Simulation summary

1. Ba$_2$IrAl [R3m]: MACE-MPA-0 (machine-learned potential) single-crystal elastic constant C44 3.01 GPa, Poisson's ratio (Voigt–Reuss–Hill average) 0.311, polycrystalline P-wave velocity 2.155 km s⁻¹, transverse acoustic velocity v$_T$ in polycrystalline form 1.129 km s⁻¹, elastic-constant Debye temperature T$_D$ 110.5 K
2. HfTa$_3$V$_4$ [P4/mmm]: PET-OMat-S (machine-learned potential) single-crystal elastic constant C44 26.42 GPa, Poisson's ratio (Voigt–Reuss–Hill average) 0.404, polycrystalline P-wave velocity 4.096 km s⁻¹, transverse acoustic velocity v$_T$ in polycrystalline form 1.643 km s⁻¹, elastic-constant Debye temperature T$_D$ 217.8 K
3. face-centered cubic iridium: LDA single-crystal elastic constant C44 303.9 GPa, Poisson's ratio (Voigt–Reuss–Hill average) 0.242, polycrystalline P-wave velocity 5.720 km s⁻¹, transverse acoustic velocity v$_T$ in polycrystalline form 3.338 km s⁻¹, elastic-constant Debye temperature T$_D$ 459.4 K; vs observed: C44 = 270 GPa (0 K), Poisson's ratio = 0.26 (fcc, 293 K), longitudinal speed of sound = 5285 m/s (polycrystal, 293 K), transverse speed of sound = 3050 m/s (fcc), Debye temperature = 420 K (calorimetric, fit of specific heat)
4. LiAg$_3$ [Pm-3m], in the unit cell of PtAg$_3$: vdW-DF-cx single-crystal elastic constant C44 49.45 GPa, Poisson's ratio (Voigt–Reuss–Hill average) 0.339, polycrystalline P-wave velocity 3.792 km s⁻¹, transverse acoustic velocity v$_T$ in polycrystalline form 1.871 km s⁻¹, elastic-constant Debye temperature T$_D$ 245.9 K
5. Fe2CoPtNi2 [P4mm]: PET-OMat-S (machine-learned potential) single-crystal elastic constant C44 92.95 GPa, Poisson's ratio (Voigt–Reuss–Hill average) 0.321, polycrystalline P-wave velocity 4.912 km s⁻¹, transverse acoustic velocity v$_T$ in polycrystalline form 2.522 km s⁻¹, elastic-constant Debye temperature T$_D$ 366.7 K
6. CdTiSO$_6$ [P-31c]: PET-MAD-S 1.6 (machine-learned potential) single-crystal elastic constant C44 42.00 GPa, Poisson's ratio (Voigt–Reuss–Hill average) 0.324, polycrystalline P-wave velocity 6.825 km s⁻¹, transverse acoustic velocity v$_T$ in polycrystalline form 3.485 km s⁻¹, elastic-constant Debye temperature T$_D$ 528.2 K
7. MnPt7 [I4/mmm]: MACE-MPA-0 (machine-learned potential) single-crystal elastic constant C44 89.02 GPa, Poisson's ratio (Voigt–Reuss–Hill average) 0.363, polycrystalline P-wave velocity 4.235 km s⁻¹, transverse acoustic velocity v$_T$ in polycrystalline form 1.966 km s⁻¹, elastic-constant Debye temperature T$_D$ 264.9 K
8. Ni$_7$Cd [Fm-3m]: PBEsol single-crystal elastic constant C44 125.9 GPa, largest local spin magnetic moment μ$_{spin}$ 0.493 Bohr magnetons, Poisson's ratio (Voigt–Reuss–Hill average) 0.309, polycrystalline P-wave velocity 5.755 km s⁻¹, transverse acoustic velocity v$_T$ in polycrystalline form 3.023 km s⁻¹, elastic-constant Debye temperature T$_D$ 447.5 K